At the r2SCAN meta-GGA level, In$_4$B$_9$Se$_9$(001) surface (space group P$\bar{1}$, #2) shows a surface formation energy of 0.09 J m⁻².

At the HSE06 hybrid DFT level, ZnBe$_3$Te$_4$ (space group P$\bar{4}$3m, #215) shows a calculated band gap of 2.70 eV.

At the HSE06 hybrid DFT level, Al4Ge3O12 (space group C2/m) (temperature: 300) shows a phonon thermal conductivity along c at 300 K from Boltzmann transport calculations with the HSE06 hybrid functional of 16.74 W/mK.

At the r2SCAN meta-GGA level, Nb$_6$MoB$_8$C$_3$ (space group P$\bar{3}$m1, #164) shows a ΔE$_f$ of -0.63 eV atom⁻¹.

At the r²SCAN+rVV10 level, ordered BiSb$_{0.5}$As$_{0.5}$ (space group Fd$\bar{3}$m, #227) shows a cell volume per atom of 29.0 Å^3/atom.

According to r2SCAN meta-GGA, K8LiTe (space group P3m1) has a room-temperature resistivity of 7.3 μΩ-cm.

At the r2SCAN meta-GGA level, Y$_2$NS (space group R$\bar{3}$m, #166) shows a ρ$_{calc}$ of 5.24 g/cm³, an E$_{hull}$ (compound itself excluded from the hull) of 9 meV atom⁻¹, a cohesive energy of 6.10 eV atom⁻¹ and an electronic density of states at the Fermi level N(E$_F$) of 0.31 per eV per atom.

At the r2SCAN meta-GGA level, Ti$_6$Be$_2$C$_7$ (space group R$\bar{3}$m, #166) shows a net magnetic moment μ of 0.00 Bohr magnetons per atom.

According to HSE06 hybrid DFT, ordered Cd$_{0.5}$Zn$_{0.5}$Se (space group I$\bar{4}$2d, #122) has a calculated band gap of 1.91 eV. In the lab, Cd0.5Zn0.5Se (alloy, F-43m) shows a band gap of 2.1 eV (experimental value quoted from Adachi's 2009 compilation).

According to r2SCAN meta-GGA, RbIn$_4$As$_4$ (space group P$\bar{3}$m1, #164) has a cell volume per atom of 30.1 Å^3/atom.

At the strained cells' stresses (r²SCAN) level, copper vanadium telluride (space group P$\bar{4}$3m, #215) (temperature: 600, bands: hse06, carriers: holes, doping: 19) shows a longitudinal elastic constant c$_l$ (input to AMSET) of 61 GPa.

According to HSE06 hybrid DFT, ordered In$_{0.25}$Ga$_{0.75}$N (space group Cm, #8) has a calculated band gap of 2.21 eV. As measured, In0.25Ga0.75N (alloy, P63mc) has a band gap of 2.55 eV (film, 105 nm, 295 K, optical transmission).

At the r2SCAN meta-GGA level, W$_5$Pd$_4$Se (space group P4/mmm, #123) shows a net magnetic moment μ of 0.00 Bohr magnetons per atom.

According to the Boltzmann equation for a metal (on r²SCAN's electron-phonon coupling, with PBEsol's spin-orbit correction), ScHf$_4$N$_4$ (space group I4/m, #87) has a conduction-electron mean free path at 300 K calculated with r2SCAN plus any correction for spin-orbit interaction of 5.6 nm, a ρ$_{ph}$(300 K) of 33.50 μΩ-cm, a line resistivity at 8 nm linewidth and 300 K (square cross-section, r2SCAN with any spin-orbit coupling correction) of 40.9 μΩ-cm, a τ$_{Drude}$ (300 K, r2SCAN, SOC-corrected where applicable) of 8.8 fs, a ratio of worst-direction to best-direction resistivity in r2SCAN, after any SOC correction of 1.43 and a phonon-limited resistivity at 300 K along the most conductive direction (r2SCAN, with any spin-orbit correction) of 26.78 μΩ-cm.

At the r2SCAN meta-GGA level, Rh2Si (space group Fm-3m) shows a spin polarization P of the electric current (P < 0 for minority spin) of 0.00 %.

According to r2SCAN meta-GGA, MgAl3SiP5 (space group P21) has a ΔE$_f$ of -0.64 eV atom⁻¹.

At the r²SCAN+U level, Sr$_2$W$_2$O$_7$ (space group C2/c, #15) shows a maximum on-site magnetic moment of 0.49 Bohr magnetons, a saturation magnetization of 0.16 T and a min(E$_{non}$-FM) − E$_{FM}$ of 4 meV per magnetic atom.

According to r²SCAN+rVV10 with the gap of HSE06, with independent particles, Ga$_3$Mo$_4$Se$_{10}$S (space group P321, #150) has a n$_{max}$ at 1550 nm of 3.46.

At the r²SCANh level, CaZnTi$_2$O$_6$ (space group P4$_2$mc, #105) shows a calculated minimum direct energy gap of 3.33 eV, a ρ$_{calc}$ of 4.73 g/cm³ and an E$_{hull}$ (compound itself excluded from the hull) of 16 meV atom⁻¹.

According to r2SCAN meta-GGA, K$_3$Na$_4$Mn$_{12}$Ga$_4$As$_{12}$Te$_4$(10$\bar{1}$2) surface (space group P$\bar{3}$m1, #164) has a surface formation energy of 0.61 J m⁻².

According to PBEsol+U+V (U and V by linear response), AlCrO$_3$ (space group R3c, #161) (element: Cr) has a maximum atomic moment m$_{max}$ within PBEsol+U+V of 2.51 Bohr magnetons.

According to r²SCAN+rVV10, KTlIn$_2$Se$_4$ (space group I422, #97) (temperature: 300) has a phonon thermal conductivity κ$_{ph}$ in the direction where it is highest, from the Boltzmann equation with r2SCAN at 300 K of 1.91 W/mK, a directionally averaged lattice thermal conductivity κ$_l$ at 300 K for a monoisotopic composition (Peierls–Boltzmann equation, r2SCAN) of 1.01 W/mK, a four-phonon contribution to the total scattering rate of heat-carrying phonons at 300 K (BTE, r2SCAN) of 17.0 %, a r2SCAN BTE mean free path Λ$_{50}$ at 50% thermal conductivity accumulation at 300 K of 9.3 nm, a phononic thermal conductivity κ$_{ph}$ parallel to the crystallographic a axis at 300 K from the BTE at the r2SCAN level of 0.54 W/mK and a phonon thermal conductivity along b at 300 K from r²SCAN Boltzmann transport calculations of 0.54 W/mK.

According to Boltzmann equation in PET-MAD, on a structure that the potential relaxed and DFT didn't, CuSi$_2$BAs$_4$ (space group I$\bar{4}$, #82) (temperature: 300) has a mean lattice thermal conductivity κ$_L$ at 300 K (BTE, machine learning potential) of 26.10 W/mK, a lattice thermal conductivity along the most conductive direction at 300 K from the Boltzmann transport equation with a machine-learned potential of 27.86 W/mK, a lattice thermal conductivity along the least conductive direction at 300 K (BTE, machine-learned potential) of 22.58 W/mK, a highest-to-lowest directional ratio of lattice thermal conductivity κ$_l$ at 300 K obtained by solving the BTE with a machine learning potential (MLP) of 1.23, a mean phonon thermal conductivity κ$_{ph}$ at 300 K for isotopically pure material (Boltzmann transport, machine-learned force field) of 26.43 W/mK and a MLIP-BTE average phonon linewidth normalized by frequency at 300 K of 0.60 %.

According to r²SCAN+U, TlCuO (space group I4$_1$/a, #88) has a calculated band gap of 0.85 eV.